Benchmark for MgIn2S4 (Fd-3m)

### Lattice constant a
| source | value | notes |
|---|---|---|
| DFT-PBEsol | 10.76 Å | calculated |
| DFT-PBE | 10.88 Å | calculated |
| experiment | 10.708 Å | spinel |
| experiment | 10.687 Å | spinel |

### Volume
| source | value | notes |
|---|---|---|
| MS2 | 22.34 Å³/atom | calculated |
| the RPA on the volume (on r²SCAN's orbitals) | 22.1 Å³/atom | calculated |
| WC | 22.73 Å³/atom | calculated |
| PET-MAD-S 1.6 (machine-learned potential) | 22.47 Å³/atom | calculated |
| MACE-MPA-0 (machine-learned potential) | 22.9 Å³/atom | calculated |
| SevenNet-0 (machine-learned potential) | 23.01 Å³/atom | calculated |
| DFT-r2SCAN | 22.5 Å³/atom | calculated |
| DFT (LDA) | 21.95 Å³/atom | calculated |
| RPBE | 24.13 Å³/atom | calculated |
| DFT-HSE06 | 22.43 Å³/atom | calculated |
| DFT-PBEsol | 22.23 Å³/atom | calculated |
| PBEsol+D3(BJ) | 21.56 Å³/atom | calculated |
| r²SCAN+rVV10 | 22.27 Å³/atom | calculated |
| DFT-PBE | 23.02 Å³/atom | calculated |
| experiment | 21.80 Å³/atom | diffraction |

### Density
| source | value | notes |
|---|---|---|
| r²SCAN+rVV10 | 4.07 g/cm³ | calculated |
| DFT-r2SCAN | 4.03 g/cm³ | calculated |
| DFT-PBE | 3.93 g/cm³ | calculated |
| DFT-HSE06 | 4.04 g/cm³ | calculated |
| DFT-PBEsol | 4.079 g/cm³ | calculated |
| HSEsol | 4.14 g/cm³ | calculated |
| experiment | 4.132 g/cm³ | spinel, X-ray density |